Computed values

compound & symmetry & case & functional & remark & result & measured \\
\hline
marcasite-type iron diphosphide & - & - & GW (G0W0 from PBE) & - & computed smallest direct gap 0.938 eV & - \\
HfTi₃CN & Amm2 & -3% uniaxial strain along [100] & DFT (PBEsol) & - & volume 13 Å³ per atom & - \\
cobalt diantimonide (CoSb₂) & Pnnm & -1% uniaxial strain along [010] & DFT (PBEsol) & - & longest distance from Co to its first shell of neighbours 2.521 Å; mean transverse strain 0.199 % & - \\
LaH₂Cl & P6/mmm & - & DFT (PBEsol) & - & elastic constant C11 100.4 GPa; elastic constant C12 31.02 GPa; elastic constant C13 4.50 GPa; elastic constant C33 204.2 GPa; elastic constant C44 -3.22 GPa & - \\
ordered Pt₂Ge₀.₅Si₀.₅ & Pmc2₁ & - & DFT (r2SCAN) & - & computed band gap 0.0 eV & - \\
MgCu2-type ScNi₂ & - & - & rSCAN & - & density of states within about 0.2 eV of the Fermi level 0.680 states/eV per atom & - \\
Cd₃MgZn₂O₆ & P31m & -0.5% uniaxial strain along [11-20] & DFT (r2SCAN) & - & lowest optical phonon at the zone centre (negative if imaginary) 70.93 cm⁻¹ & - \\
AgBP₂S₆ & - & free-standing 2D crystal, +1.5% biaxial strain in its plane & DFT (PBE) & - & computed band gap 1.2 eV & - \\
HfTiTaN₃ & P3m1 & - & DFT-LDA & - & lattice constant a 3.072 Å; lattice constant c 7.496 Å; density 12.18 g/cm³; mean distance to the nearest neighbour 2.155 Å & - \\
MgHF & F4̄3m & - & PET-MAD-S 1.6 (machine-learned potential) & - & formation energy -1.9 eV per atom & - \\
Mg3CuO4 & Pm-3m & - & SevenNet-0 (machine-learned potential) & - & lowest optical phonon at the zone centre (negative if imaginary) 170.8 cm⁻¹ & - \\
Na3OBr & Pm-3m & - & DFT (PBE) & - & volume 20 Å³ per atom & - \\
Cd₃InAlO₆ & R3m & - & SevenNet-l3i5 (machine-learned potential) & without LO-TO splitting & highest zone-center phonon frequency 663 cm⁻¹ & - \\
Hf2Nb3 & Fmmm & +1.5% biaxial strain in the (100) plane & DFT (PBE) & - & lattice constant a 3.312 Å; lattice constant b 4.997 Å; lattice constant c 23.92 Å; density 10.66 g/cm³; mean distance to the nearest neighbour 2.842 Å; shortest distance from Nb to its first shell of neighbours 2.705 Å & - \\
ordered Ba₀.₅Sr₀.₅TiO₃ & P4/mmm & +3% uniaxial strain along [001], other dimensions held & DFT (PBEsol) & - & mean electron effective mass 0.57 electron masses & - \\
Be12Pt & I4/mmm & +0.75% uniaxial strain along [001] & DFT (r2SCAN) & - & volume 8 Å³ per atom & - \\
yttrium monoaluminate (YAlO₃) & R32 & - & DFT (PBE) & - & bulk modulus 171 GPa & YAlO3 (Pnma): bulk modulus = 204 GPa (room-temperature measured value quoted from Poirier) \\
Ti₃PtGe₄ & Pm & - & DFT (PBEsol) & - & mean distance from the Ge site to its 9 nearest neighbours 2.709 Å & - \\
coesite (silicon(IV) oxide) & - & +2.25% biaxial strain in the (001) plane & DFT (PBEsol) & - & computed band gap 5.3 eV & unstrained SiO2 (phase not stated): band gap = 9.2 eV \\
titanium(III) nitride (TiN) & - & - & DFT (PBE) & - & volume 10 Å³ per atom & volume = 9.51 Å³/atom (diffraction) \\
LaIr₅ & P6/mmm & - & DFT (PBEsol) & - & density of states within about 0.2 eV of the Fermi level 1.260 states/eV per atom & - \\
TiTaNbC₃ & I4mm & - & MACE-MPA-0 (machine-learned potential) & - & volume 11 Å³ per atom & - \\
AuTe2Cl & Cmcm & +0.5% uniaxial strain along [100] & DFT (PBE) & - & longest distance from Cl to its first shell of neighbours 3.666 Å; mean transverse strain -0.154 % & - \\
ordered Hf₀.₅Zr₀.₅O₂ & Cmmm & - & DFT (PBEsol) & - & lowest optical phonon at the zone centre (negative if imaginary) 109.8 cm⁻¹ & - \\